Calculated properties

Measurements on Li3PO4 (Pmn21) find a refractive index of 1.557 (at 589 nm, middle principal value, optical mineralogy). We ran PBEsol+D3(BJ) on beta-Li3PO4 [Pmn21] and found that its orientationally averaged electronic relative permittivity εr,∞ is 2.572 and its polarization-averaged long-wavelength refractive index is 1.604.
We ran PBE on boron antimonide [F-43m] and found that its orientationally averaged electronic relative permittivity εr,∞ is 11.45, its polarization-averaged long-wavelength refractive index is 3.383 and its extraordinary minus ordinary refractive index is 0.000.
We ran PBEsol on chalcopyrite BeSiAs2 [I-42d] (remark: doubtful) and found that its orientationally averaged electronic relative permittivity εr,∞ is 10.98 and its polarization-averaged long-wavelength refractive index is 3.314.
As measured, ZnO (wurtzite, P63mc) has an electronic permittivity of 3.73 (300 K, square of refractive index) and a refractive index of 2.029 (300 K, one of two principal indices). When ZnO [P42/mnm] is calculated with PBEsol (remark: doubtful), the orientationally averaged electronic relative permittivity εr,∞ is 5.387 and the polarization-averaged long-wavelength refractive index is 2.321.